Calculated properties

Experimentally, MgZnO2 (alloy, P63mc) has a band gap of 4.5 eV (film). PBE gives MgZnO2 in Pmmn (+3.6% uniaxial strain along [001], other dimensions held) a theoretical lowest direct band-gap energy E_dir of 1.780 eV.
r2SCAN gives Ag2InScF6 in #225 a theoretical lowest direct band-gap energy E_dir of 0.404 eV.
PBE gives calcite-type ScBO3 in R-3c a theoretical lowest direct band-gap energy E_dir of 4.184 eV.
PBE0@PBE predicts that Cd3ZnS4 in P3m1 (on the lattice of Cd3ZnSe4) has a theoretical lowest direct band-gap energy E_dir of 2.621 eV.
r2SCAN+D3(BJ) gives In4PAs3 in Pmm2 (-1.2% biaxial strain in the (001) plane) a theoretical lowest direct band-gap energy E_dir of 0.334 eV.
HSE06 predicts that LaYAl2O6 in I-42m (+1.6% uniaxial strain along [100]) has a theoretical lowest direct band-gap energy E_dir of 5.237 eV.
PBEsol gives Mg2PbSiP4 in I-4 (at 10 GPa) a theoretical lowest direct band-gap energy E_dir of 1.548 eV.
PBE+D3(BJ) predicts that ordered In0.75Ga0.25Se in #156 (+1.5% strain applied along the [1-100] axis) has a theoretical lowest direct band-gap energy E_dir of 0.224 eV.